Simulation summary

According to DFT-HSE06, HgIBr (Cmc21) has a theoretical lowest direct bandgap of 2.98 eV. When HgIBr (alloy, Cmc21) is measured, the band gap is 2.7 eV (approximate absorption edge from UV-vis diffuse reflectance).
At the DFT-HSE06 level, lithium chloride (LiCl) (P63/mmc, #194) shows a theoretical lowest direct bandgap of 7.74 eV. Experimentally, LiCl (Fm-3m) has a band gap of 9.4 eV.
According to DFT-HSE06, defect chalcopyrite CdAl2S4 (I-4) has a theoretical lowest direct bandgap of 3.99 eV, a D_calc of 3.05 g/cm3 and an E_hull (compound itself excluded from the hull) of -34 meV/atom. As measured, CdAl2S4 (I-4) has a band gap of 4.2 eV (tetragonal, approximate) and a density of 3.06 g/cm³ (thiogallate).
At the DFT-HSE06 level, LiSr2CuSb2 (P-6m2, #187) shows a theoretical lowest direct bandgap of 1.40 eV.
At the DFT-r2SCAN level, NaLa(CO3)2 (Pmc21) shows a theoretical lowest direct bandgap of 4.48 eV.
According to DFT-HSE06, lithium hafnium chloride (Li2HfCl6) (C2/m, #12) has a theoretical lowest direct bandgap of 5.43 eV.
At the DFT-r2SCAN level, Sr2PdO3 (Immm, #71) shows a theoretical lowest direct bandgap of 0.93 eV.
At the DFT-HSE06 level, Pb3Bi2Te6 (R-3m, #166) shows a theoretical lowest direct bandgap of 0.99 eV.